Calculations on fcc iridium with AM05 yield a bulk elastic modulus of 395 GPa. Experimentally, it has a bulk modulus of 339 GPa (fcc, high-pressure powder XRD).

Calculations on LaYRu4P4 in C2/m with MACE-MPA-0 (machine-learned potential) yield a bulk elastic modulus of 132 GPa.

With PBEsol+D3(BJ), we obtain for ordered InSb0.25As0.75 in P-43m a bulk elastic modulus of 56 GPa.

Calculations on wurtzite indium phosphide with MACE-MPA-0+D3(BJ) (machine-learned potential) yield a bulk elastic modulus of 68 GPa. When InP (F-43m) is measured, the bulk modulus is 71.1 GPa.